DFT results

The point defect Co_Cr (12-fold site) in δ-Cr (sublattice concentration 1/32) was studied in DFT (r2SCAN), where its electronic density of states near the Fermi level (within about 0.4 eV) equals 0.791 states/eV per atom.
H3Sn2PCO3Cl2 [No. 2] was studied in rVV10, where its a-axis lattice constant equals 4.752 Å, its unit-cell parameter b equals 6.005 Å and its c-axis length equals 13.74 Å.
Within r2SCAN+D3(BJ), a nanosheet of Be2H3BO5 [No. 1] (3 monolayers) (remark: doubtful) is found to have a work function of 2.6 eV.
Within PET-MAD-S 1.6 (machine-learned potential), the (010) surface of CaTi2N3 [No. 71] (10.3-Å-thick slab) is found to have a surface energy γ of 1.3 J m⁻².
The (100) surface of NbRuAu [Cmcm] (7.6 Å film) was studied in DFT-PBEsol, where its work function equals 4.3 eV.
Within hybrid DFT (HSE06), the neutral point defect V_Te (site 2 of 3) in Y6GaTe5 [No. 12] (simulation box of 36 atoms) is found to have an electronic density of states near the Fermi level (within about 0.4 eV) of 0.398 states/eV per atom.
Within DFT (LDA), Sc4Mo4B3C3 [No. 2] (remark: doubtful: it includes the strain energy of another functional's geometry) is found to have a formation enthalpy of -0.4 eV/atom.
Within DFT-PBEsol, the (10-10) surface of In5Sn [No. 155] (6.6-Å-thick slab) is found to have an average nearest-neighbour interatomic distance of 3.074 Å, a film thickness measured between the outermost atomic centers of 5.497 Å and a minimum interatomic distance of 2.984 Å.
The point defect W_Mo in a sheet of Cu2MoSe4 (sublattice concentration 1/4) was studied in rSCAN, where its ionization potential equals 5.5 eV.
The (110) surface of ordered LaP0.5As0.5 [No. 123] (12.1-Å-thick slab) was studied in hybrid DFT (HSE06), where its computed electronic band gap equals 0.2 eV.
Within hybrid DFT (HSE06), ordered Hf2Mo0.5W0.5Si2 [No. 83] is found to have a formation enthalpy of -0.8 eV/atom.
Within hybrid DFT (HSE06), ordered Mg0.25Zn0.75Se0.75Te0.25 [No. 160] is found to have a computed minimum direct band gap of 1.631 eV.
The (100) surface of WMoCr [P4/nmm] (4.6 Å film) was studied in hybrid DFT (HSE06), where its work function equals 3.9 eV.
The point defect Si_Al (14-fold site) in NpFe4Al8 [No. 139] (Si doping level: 6.25%) was studied in hybrid DFT (HSE06), where its electronic density of states near the Fermi level (within about 0.4 eV) equals 0.350 states/eV per atom, its spin polarisation in the vicinity of the Fermi level equals -24.52 %, its net spin magnetisation per cell equals 26.75 Bohr magnetons and its max. atomic spin moment ms equals 3.541 Bohr magnetons.
HfPt6Ag [No. 123] was studied in optPBE-vdW, where its electronic density of states near the Fermi level (within about 0.4 eV) equals 0.782 states/eV per atom.
Sc4CN [No. 12] was studied in SG4, where its electronic density of states near the Fermi level (within about 0.4 eV) equals 0.708 states/eV per atom.
The (11-20) surface of SnZrBr6 [No. 148] (13.6-Å-thick slab) was studied in DFT (r2SCAN) (remark: doubtful: the cells may differ in a second way, such as a distortion that only some of them made, so their differences needn't come from the stated change), where its CBM depth below vacuum equals 4.4 eV.
The (010) surface of Cu2GeS3 [No. 44] (16.5-Å-thick slab) was studied in DFT (r2SCAN), where its CBM depth below vacuum equals 4.7 eV.
Y2Ni3TlGe4 [No. 115] was studied in hybrid DFT (HSE06), where its V/N equals 17 Å³/atom.
Within hybrid DFT (HSE06), the (001) surface of Ba2In2O5 [No. 12] (17.8-Å-thick slab) is found to have a computed minimum direct band gap of 2.517 eV. Experimentally, Ba2In2O5 (Ima2) has an optical gap of 2.94 eV (at an unstated temperature, by diffuse reflectance spectroscopy, on a polycrystal).
A neutral Br vacancy (site 2 of 2) in CsCuBr3 [I4/mmm] (30-atom cell, from the pure elements) was studied in DFT (LDA) (remark: doubtful: it includes the strain energy of another functional's geometry), where its defect formation energy equals 1.3 eV.
MgZn6Ga2 [No. 71] was studied in r2SCAN+D3(BJ), where its formation enthalpy equals 0.0 eV/atom.
NaSbS2 [No. 12] was studied in TASK (remark: doubtful), where its hole effective mass mh* harmonically averaged over directions equals 0.937 m0.
Within DFT-PBEsol, a slab model of the (100) surface of Ag4Zn5 (~8 Å thick ({110} of the parent cubic lattice), outermost Ag replaced by Cu) is found to have a computed electronic band gap of 0.0 eV.
Cu3NiTe2Se2 [Cmm2] was studied in DFT (r2SCAN), where its V/N equals 22 Å³/atom.
The point defect P_O in rock-salt BaO [No. 225] (sublattice concentration 1/16) was studied in DFT-PBEsol, where its ΔE_sub equals 5.5 eV.
The neutral point defect H_i in NaBe4As3 [No. 123] (simulation box of 64 atoms) was studied in r2SCAN+D3(BJ), where its computed largest energy gap near the Fermi level equals 0.504 eV and its computed energy gap between occupied and unoccupied states equals 0.504 eV.
AsP [P3m1] was studied in DFT (LDA) (remark: doubtful: it relaxed to a cell whose proportions differ from the given one's by over 8%), where its electronic density of states near the Fermi level (within about 0.2 eV) equals 0.196 states/eV per atom and its Fermi velocity averaged over the Fermi surface equals 7.777 10⁵ m/s.
Ta2MoN3 [P-6m2] was studied in PET-OMat-S (machine-learned potential), where its softest optical mode frequency at q = 0 (negative if unstable) equals 111.3 cm⁻¹.
W7Ni6 [No. 166] was studied in DFT (r2SCAN), where its V/N equals 13 Å³/atom.
Within DFT (r2SCAN), ordered Mg0.5Hg0.5Se [No. 122] is found to have a computed largest energy gap near the Fermi level of 1.212 eV and a computed energy gap between occupied and unoccupied states of 1.212 eV.
The point defect Zn_Cd in Cs2CdS2 [No. 72] (sublattice concentration 1/6) was studied in HSE12, where its computed largest energy gap near the Fermi level equals 3.640 eV and its computed energy gap between occupied and unoccupied states equals 3.640 eV.